* Al (Fm-3m), -1% uniaxial strain along [111]: PET-OMAD-S (machine-learned potential) volume per atom 16.1 Å³/atom [observed: unstrained Al (Fm-3m): volume = 16.60 Å³/atom (diffraction)]
* simple cubic antimony: PBEsol volume per atom 28.9 Å³/atom [observed: volume = 31.55 Å³/atom (diffraction)]
* Hf5Ge3 (P63/mcm), -1% biaxial strain in the (10-10) plane: r²SCAN volume per atom 18.6 Å³/atom
* trigonal PbSi3Ge4 (P3m1, no. 156), -3% biaxial strain in the (0001) plane: PBEsol volume per atom 22.5 Å³/atom